DFT results

Ni3TeO6 in R3, #146, r2SCAN+U relaxed structure
functional: PBEsol-1/2
computed energy band gap: 1.03 eV
measured: band gap = 2.6 eV (single crystal, optical transmittance)

B27 FeB
functional: r2SCAN+rVV10
average volume per atom: 8.1 Å³ per atom
measured: volume = 8.23 Å³/atom (300 K, diffraction)

fcc Ir
functional: OFR2
P-wave velocity: 5.55 km s⁻¹
v_T: 3.23 km s⁻¹
Debye temperature θ_D: 440 K
measured: longitudinal speed of sound = 5.32 km/s (polycrystal), transverse speed of sound = 3050 m/s (fcc), Debye temperature = 425 K (A1)

KH3Se2O6 in Pbcn
functional: HSE06
average volume per atom: 14.2 Å³ per atom

KEuPSe4 in P2_1/m, #11
functional: r2SCAN+D4
computed energy band gap: 0.08 eV
measured: optical gap = 1.88 eV (at an unstated temperature)

C14 LaOs2
functional: vdW-DF2
net magnetic moment μ: 0.00 μB per atom

Cs2CdSn3Se8 in P2_12_12_1, #19
functional: r2SCAN
formation enthalpy: -0.80 eV/atom

CdI2-type MgI2 in P-3m1, #164
functional: r2SCAN
atomisation energy per atom: 2.63 eV/atom
measured: cohesive energy = 180 kcal/mol

marcasite FeTe2 in Pnnm
functional: rev-vdW-DF2
net magnetic moment μ: 0.00 μB per atom

β-AgI in P6_3mc, #186
functional: revPBE+D3
formation enthalpy: -0.07 eV/atom
measured: formation enthalpy = -61.8 kJ/mol (iodargyrite, 298 K)

karelianite (V2O3)
functional: AM05
C33: 428 GPa
C44: 164 GPa
C66: 101 GPa
measured: C33 = 336 GPa (high-temperature metallic phase, 273 K), C44 = 80 GPa (high-temperature metallic phase, 273 K)

Mg2Cu in Fddd, #70
functional: PBE
length of lattice vector a: 5.280 angstrom
lattice parameter b: 9.031 angstrom
unit-cell edge length c: 18.344 angstrom
measured: a = 5.284, b = 9.07, c = 18.25 Å (diffraction, on the paper's own axes)